GLLB-SC run on berndtite (SnS2) (space group P-3m1, no. 164) finished: electron effective mass m* = 0.42 mₑ
DFT (PBE) run on Ni (space group Fm-3m) finished: volume = 10.9 Å³ per atom [experiment: volume = 10.94 Å³/atom (293 K, diffraction)]
DFT (PBEsol) run on Ti3AlC2 (space group P63/mmc), -1.5% uniaxial strain along [0001] finished: cell parameter a = 3.059 Å, length of lattice vector c = 18.23 Å, density = 4.377 g/cm³, average distance from each atom to its closest neighbor = 2.209 Å, shortest Al nearest-neighbour distance = 2.844 Å, maximum distance from Al to its first-shell neighbors = 3.059 Å [experiment: unstrained Ti3AlC2 (312 MAX phase, P63/mmc): density = 4.2 g/cm³; unstrained Ti3AlC2 (P63/mmc): a = 3.062, c = 18.544 Å (powder XRD)]
MACE-MPA-0 (machine-learned potential) run on Mn3AgZn2 (space group Cmmm, no. 65) finished: E_f = 0.13 eV per atom
PW91 run on CoGe (space group P63/mmc, no. 194) (remark: doubtful: it includes the strain energy of another functional's geometry) finished: ΔE relative to P213 = 15.52 meV per atom
r2SCAN+rVV10 run on SnSiGeO6 (space group P1, no. 1), -1.5% biaxial strain in the (001) plane (remark: doubtful) finished: hole conductivity effective mass (directional harmonic mean) = 4.101 mₑ
rSCAN run on cubic BaTiO3 (space group Pm-3m, no. 221) finished: theoretical energy band gap = 2.27 eV [experiment: band gap = 3.41 eV (thermal gap from high-temperature equilibrium conductivity (above 600 C), conductivity minimum vs PO2)]
DFT (PBE) run on CrN (space group I4/mmm, no. 139), at 5 GPa finished: theoretical energy band gap = 0.00 eV